First-principles data

Within r²SCAN, MnNiCuSb (F-43m) is found to have a maximum local magnetic moment of 3.93 μ_B, a spontaneous magnetization of 0.89 T, a Fermi-level spin polarization magnitude of 17 % and a min(E_non-FM) − E_FM of 81 meV per magnetic atom. As measured, MnNiCuSb (F-43m) has a saturation moment per atom of 0.9625 μB (LiMgPdSb-type cubic Heusler, powder, 5 K, SQUID VSM magnetisation).
Within r²SCAN, Li4Ir3SnC (R3) is found to have a density of 9.85 g/cc, an atomisation energy per atom of 4.49 eV/atom and a Fermi-level density of states of 0.38 per eV per atom.
C5H3N2Cl5 (P1) was studied in r2SCAN+D4, where its magnetization M equals 0.0 μB per atom.
double perovskite Ba2NiMoO6 was studied in HSE, where its maximum local magnetic moment equals 1.74 μ_B and its spontaneous magnetization equals 0.00 T. When it is measured, the ordered moment is 2.04 μB (for Ni, by neutron diffraction, on a powder).
CoMnTc2O6 (R3, rhombohedral) was studied in r2SCAN+U, where its formation energy equals -1.7 eV/atom.
The (10-12) surface of ZrNiP (P63/mmc) (no spin) was studied in r²SCAN, where its work function Φ equals 3.9 eV.
Within r2SCAN+D3, C2HN3Cl4 (P1, triclinic) is found to have a volume per atom of 20 Å³ per atom.
CaTi2Ga4 (I4/mmm, tetragonal) was studied in GGA-PBE, where its volume per atom equals 18 Å³ per atom.
Within GGA-PBE, ScIr3 (P63/mmc, hexagonal) is found to have a volume per atom of 15 Å³ per atom.
Be16Al2Si2C11 (P-3m1, trigonal) was studied in r²SCAN, where its formation energy equals -0.3 eV/atom.
Within r2SCAN+rVV10, VTcCl6 (P31m, trigonal) is found to have a volume per atom of 24 Å³ per atom.
Within r²SCAN, SrLu2O4 (strontium lutetium oxide) (Cmcm, orthorhombic) is found to have a formation energy of -3.6 eV/atom.
KLi2Be3P3 (P21/m, monoclinic) was studied in r²SCAN, where its volume per atom equals 18 Å³ per atom.
KNa2BrF2 (P4/mmm) was studied in r²SCAN, where its density equals 2.79 g/cc and its atomisation energy per atom equals 3.61 eV/atom.
Within r2SCAN+U, Ca4MnO5 (Immm, orthorhombic) is found to have a volume per atom of 13 Å³ per atom.
Within DD-r2SCANH with spin-orbit coupling, scheelite-type potassium tetraoxotechnetate(VII) (I41/a, tetragonal) is found to have an E_g^dir − E_g (DD-r2SCANH) of 0.00 eV.
Ni2MnSi (I4/mmm) was studied in r²SCAN, where its maximum local magnetic moment equals 3.54 μ_B, its spontaneous magnetization equals 1.18 T, its Fermi-level spin polarization magnitude equals 34 % and its min(E_non-FM) − E_FM equals 24 meV per magnetic atom.
Within HSE, CsAlTiO4 (F-43m, cubic) is found to have a theoretical minimum direct band gap of 6.04 eV.
Li3Eu3Pb2Bi (P-6m2, hexagonal) was studied in r²SCAN, where its G-modulus equals 26 GPa and its modulus of elasticity equals 62 GPa.
Li2LuScTe4 (P-3m1, trigonal) was studied in r2SCAN+rVV10, where its density equals 5.86 g/cc, its formation energy with respect to competing phases equals 2 meV per atom and its atomisation energy per atom equals 4.18 eV/atom.
Within r²SCAN, Ag2Y2SnTe5 (R3m) (no spin) is found to have a formation energy of -0.9 eV/atom.
Within GGA-PBE, BaIrF6 (barium hexafluoroiridate(IV)) (R-3m, rhombohedral) is found to have a volume per atom of 15 Å³ per atom. As measured, BaIrF6 (R-3) has a volume of 14.38 Å³/atom (293 K, diffraction).
Cs2AgCuO2 (Imm2, orthorhombic) was studied in r²SCAN, where its formation energy equals -1.0 eV/atom.
Within HSE, CsLa2CuSe4 (Cmcm, orthorhombic) is found to have a theoretical minimum direct band gap of 1.91 eV.
Within r²SCAN, BaCaMn2Ge2 (P4/nmm, tetragonal) is found to have a volume per atom of 24 Å³ per atom.
KAg2Bi (Cmmm, orthorhombic) was studied in r²SCAN, where its density equals 5.47 g/cc, its atomisation energy per atom equals 2.17 eV/atom and its Fermi-level density of states equals 0.33 per eV per atom.
Within HSE, Li4MgF6 (C2, monoclinic) is found to have a theoretical minimum direct band gap of 10.51 eV, a density of 2.71 g/cc and a formation energy with respect to competing phases of 25 meV per atom.
RbSnBr2F (Cm, monoclinic) was studied in HSE, where its theoretical minimum direct band gap equals 2.64 eV, its density equals 3.61 g/cc and its formation energy with respect to competing phases equals 29 meV per atom.
Within r2SCAN+U, Cr2VO5 (C2/c, monoclinic) is found to have a maximum local magnetic moment of 2.34 μ_B, a spontaneous magnetization of 0.00 T and a min(E_non-FM) − E_FM of -7.8 meV per magnetic atom.
CrNi8Ga (P4/m) was studied in r2SCAN+rVV10, where its density equals 9.06 g/cc, its atomisation energy per atom equals 4.67 eV/atom and its Fermi-level density of states equals 0.978 per eV per atom.
Within r²SCAN, SrMnBiF (P4/nmm, tetragonal) is found to have a maximum local magnetic moment of 4.22 μ_B, a spontaneous magnetization of 0.00 T and a min(E_non-FM) − E_FM of -309 meV per magnetic atom.
K2PtBi2 (Cmcm, orthorhombic) was studied in HSE, where its theoretical minimum direct band gap equals 0.39 eV.